Calculations on Fe2ZnRbBr8 (C2/m, #12) with r²SCAN+U+rVV10 yield a volume of 31 Å³/atom.
Calculations on RuZnSr2O6 (I4/m, #87) with r2SCAN yield a volume of 12 Å³/atom.
Calculations on NiCoYGe2 (I-4m2, #119) with r2SCAN yield a volume of 16 Å³/atom.
Calculations on Re3Cs3S4I4 (Fm-3m, #225) with r²SCAN+rVV10 yield a volume of 35 Å³/atom. In experiments on Re3Cs3S4I4 (Fm-3m), the volume is 35.50 Å³/atom (diffraction).
With r2SCAN, we obtain for ScNaK2O3 (Cmme, #67) a volume of 18 Å³/atom.
With r²SCAN+rVV10, we obtain for GeN2I2 (C2/m, #12) a volume of 31 Å³/atom.
With r²SCAN+rVV10, we obtain for AcPb2KCl8 (Pmmm, #47) a volume of 29 Å³/atom.
With r²SCAN+rVV10, we obtain for UOIBr (Pc, #7) a volume of 26 Å³/atom.
With r2SCAN, we obtain for NiMgGe (Pnma, #62) a volume of 15 Å³/atom. When it is measured, the volume is 15.25 Å³/atom (293 K, diffraction).
Calculations on ScPd3Si2 (C2/m) with r2SCAN yield a volume of 16 Å³/atom.
With r2SCAN, we obtain for Pd6Fe2Cr (Fmmm, #69) a volume of 14 Å³/atom.
Calculations on Ga5Cu6Hf3 (Immm, #71) with r2SCAN yield a volume of 15 Å³/atom.
With r2SCAN, we obtain for InBa2F7 (P21/c, #14) a volume of 16 Å³/atom.
With r²SCAN+rVV10, we obtain for C6H18N4O7S2 (P-1) a volume of 8 Å³/atom. In experiments on it, the volume is 8.77 Å³/atom (diffraction).
With r²SCAN+rVV10, we obtain for CsAg2Br2F (P21/m) a volume of 25 Å³/atom.
Calculations on PuLi2NaCl8 (P-1, #2) with r²SCAN+rVV10 yield a volume of 25 Å³/atom.